1. LuNi2B2C in I4/mmm, +3% biaxial strain in the (001) plane: GGA-PBEsol lattice constant a 3.534 Å, lattice constant c 10.15 Å, density 8.542 g/cm³, mean distance to the nearest neighbour 1.846 Å, shortest distance from Ni to its first shell of neighbours 2.053 Å, longest distance from Ni to its first shell of neighbours 2.053 Å; vs observed: unstrained LuNi2B2C (I4/mmm): a = 3.463 Å (298 K)
2. hcp Mg in P63/mmc: GGA-PBE density of states within about 0.2 eV of the Fermi level 0.425 states/eV per atom, mean Fermi velocity 9.409 10⁵ m/s
3. HgZnS2 in P3m1, P3m1 order with 38% unlike pairs: GGA-PBEsol density 6.168 g/cm³, mean distance to the nearest neighbour 2.385 Å, lattice constant a 3.949 Å, lattice constant c 26.31 Å
4. LuTaP2Cl2 in R-3m: HSEsol theoretical band gap 0.00 eV
5. CaSbSe3 in R-3: PBE+D3(BJ) theoretical smallest direct gap 1.346 eV
6. CoAg in R-3m: GGA-PBE volume 14.6 Å³/atom
7. Al8P7As in Cm: LDA (remark: doubtful: it includes the strain energy of another functional's geometry) formation energy -0.59 eV/atom
8. CoPtCu2 in P2/m: WC net magnetic moment 0.46 μB/atom
9. HfVMo2N4 in Pmm2: SevenNet-0 (machine-learned potential) formation energy -0.78 eV/atom
10. HfZrO4 in P-4m2, +0.8% biaxial strain in the (001) plane: GGA-PBE strain normal to the (001) plane -0.314 %
11. Al3PAs2 in Imm2, -1% uniaxial strain along [010]: GGA-PBEsol volume 22.0 Å³/atom
12. BiMnS3 in C2/m: rev-vdW-DF2 shortest distance from Bi to its first shell of neighbours 2.713 Å, longest distance from Bi to its first shell of neighbours 2.773 Å
13. Cd4S3Se in P3m1, -1.5% biaxial strain in the (0001) plane, other dimensions held: B3LYP theoretical smallest direct gap 1.921 eV
14. HfMo2 in Fd-3m, +0.5% uniaxial strain along [110]: r²SCAN volume 17.9 Å³/atom; vs observed: unstrained HfMo2 (Fd-3m): volume 17.93 Å³/atom (diffraction)
15. TaNb in Cmmm, on the lattice of TaMo: r²SCAN transverse speed of sound in a polycrystal 1.998 km/s, elastic Debye temperature 263.4 K; vs observed: unstrained Nb0.5Ta0.5 (alloy, Im-3m): Debye temperature 261 K
16. GeSn4C in Imm2: GGA-PBE density of states within about 0.2 eV of the Fermi level 0.317 states/eV per atom